Simulation summary

r2SCAN+D4 gives CsBi2F7 (Cmmm, orthorhombic) a hole mass (harmonic mean over directions) of 0.773 m_e.
As measured, CdZn3O4 (alloy, P63mc) has a band gap of 2.46 eV (film, near-band-edge luminescence). r2SCAN meta-GGA predicts that CdZn3O4 (Amm2) has a computed band gap of 0.73 eV.
DFT (PBEsol) predicts that MnFePtGa (F-43m, cubic) has a lowest optical phonon at the zone centre (negative if imaginary) of 170.7 cm⁻¹.
HSE06 hybrid DFT predicts that Ga2Al2BiSb3 (C2, monoclinic) has a computed band gap of 0.94 eV.
SOGGA11 gives ordered Sr0.5Ca0.5PbO3 (Pmc21, orthorhombic) (remark: doubtful) a hole mass (harmonic mean over directions) of 1.189 m_e.
r2SCAN meta-GGA gives Ba4Mg2CuAuSn4 (Imm2, orthorhombic) a volume of 33.3 Å³ per atom.
DFT-LDA gives Sc3RuGa3Ge2 (P-62m, hexagonal) a density of states within about 0.2 eV of the Fermi level of 0.312 states/eV per atom.
r2SCAN meta-GGA gives TiGaSi (Cmcm, orthorhombic) a volume of 14.9 Å³ per atom.
r2SCAN meta-GGA gives TiZnGa (P-6m2) (remark: without LO-TO splitting) a highest zone-center phonon frequency of 263 cm⁻¹.
rev-vdW-DF2 gives NbMoGe2Si2 (Amm2) a density of states within about 0.2 eV of the Fermi level of 0.311 states/eV per atom.
r2SCAN meta-GGA gives WNb4 (C2/m, monoclinic) (remark: without LO-TO splitting) a highest zone-center phonon frequency of 212 cm⁻¹.
r2SCAN meta-GGA predicts that V2GaC (R-3m, rhombohedral) has a volume of 11.9 Å³ per atom.
r2SCAN meta-GGA gives KSnS3 (P-1, triclinic) (-4.5% (001) biaxial strain, out-of-plane dimension fixed) a mean distance to the nearest neighbour of 2.490 Å, a shortest distance from S to its first shell of neighbours of 2.083 Å and a longest distance from S to its first shell of neighbours of 2.549 Å.
vdW-DF-cx gives K2YO6Br (Fm-3m, cubic) a formation energy of -1.49 eV per atom.
r2SCAN meta-GGA gives ordered V2Si0.5Sn0.5C (P-6m2, hexagonal) a volume of 12.3 Å³ per atom.
HISS+SOC gives In2AlGaB2N6 (P1) (at 3 GPa) a computed smallest direct gap of 4.032 eV.
HSE12s gives LaAuGe2 (R-3m) an elastic Debye temperature of 214.3 K.
HSE06 hybrid DFT predicts that In4Al2AsSb5 (P3m1, trigonal) has a formation energy of -0.25 eV per atom.
r2SCAN meta-GGA gives CaAgAl4 (F-43m, cubic) (remark: doubtful) a density of states within about 0.2 eV of the Fermi level of 0.656 states/eV per atom.
PET-OMat-S (machine-learned potential) predicts that ordered Y2In1.5Ga0.5Se (Pm, monoclinic) (+2.4% uniaxial deformation along [010]) (remark: without LO-TO splitting) has a highest zone-center phonon frequency of 212 cm⁻¹.
GAM gives Pt2CuAl (Fm-3m) a density of states within about 0.2 eV of the Fermi level of 0.477 states/eV per atom, a mean Fermi velocity of 6.164 10⁵ m/s and an energy relative to the I4/mmm structure of 21.95 meV/atom.
r2SCAN meta-GGA predicts that ordered GaAs0.8Sb0.2 (I-4m2, tetragonal) (fixed Al5As4Sb cell) has a mean distance to the nearest neighbour of 2.490 Å and a mean distance from the Ga site to its 4 nearest neighbours of 2.503 Å.
r2SCAN meta-GGA predicts that NaK2Cl3 (I4/mmm, tetragonal) has a static dielectric constant of 11.6.
r2SCAN+SOC predicts that MnAgZnIn (P4mm, tetragonal) has a net magnetic moment of 0.89 μB per atom.